DFT results

DFT (LDA) predicts that trigonal iron ditelluride (No. 164) (remark: not the ground state) has a volume of 22.4 Å³ per atom. When FeTe2 (Pnnm) is measured, the volume is 21.44 Å³/atom (diffraction).
PBE+D3(BJ) predicts that monoclinic W3MoS2Te6 (No. 6) (under 1 GPa) has a volume of 22.5 Å³ per atom.
DFT-PBE predicts that GeSb2Se4 (I-4m2) (at 6 GPa) has a volume of 24.3 Å³ per atom.
PET-OMAD-S (machine-learned potential) gives orthorhombic gallium (No. 64) ((001) in-plane biaxial strain of -4.5%) a volume of 18.2 Å³ per atom. As measured, unstrained Ga (Cmce) has a volume of 19.47 Å³/atom (diffraction).
CHGNet 0.3.0 (machine-learned potential) gives WMoO6 (P4cc) (-1.5% biaxial strain in the (100) plane) a volume of 14.3 Å³ per atom.
vdW-DF-C09 predicts that Ru5Ir (R32) has a volume of 13.5 Å³ per atom.
LAK predicts that orthorhombic perovskite barium titanium oxide has a volume of 13.5 Å³ per atom. In experiments on BaTiO3 (Amm2), the volume is 12.87 Å³/atom (diffraction).
DFT-PBEsol predicts that Sn2HF (P-4m2) (at 6 GPa) has a volume of 16.5 Å³ per atom.
DFT-PBE predicts that triclinic ZrTi2GeO8 (No. 2) has a volume of 11.0 Å³ per atom.
PET-OMAD-S (machine-learned potential) gives orthorhombic Sc2ZrAs2Se2 (No. 47) ((001) in-plane biaxial strain of -2%) a volume of 21.1 Å³ per atom.
DFT-PBE gives w-BN (P63mc) (-1.5% uniaxial strain along [0001]) a volume of 5.9 Å³ per atom. In experiments on unstrained BN (F-43m), the volume is 5.91 Å³/atom (diffraction).
DFT-PBE gives SrNiCd (Pnma) a volume of 23.5 Å³ per atom.
PET-MAD-S 1.6 (machine-learned potential) predicts that Na2CuCl3 (P-3m1) has a volume of 19.8 Å³ per atom.
rev-vdW-DF2 gives rhombohedral ReSTe (No. 160) a volume of 21.2 Å³ per atom. Experiment gives ReSTe (F-43m) a volume of 21.11 Å³/atom (296 K, diffraction).
RPBE gives CuCdS2 (P-4m2) (at 4 GPa) a volume of 21.2 Å³ per atom.
DFT-PBE gives monoclinic indium gallium aluminum nitride In3GaAl2N6 (No. 8) a volume of 13.4 Å³ per atom.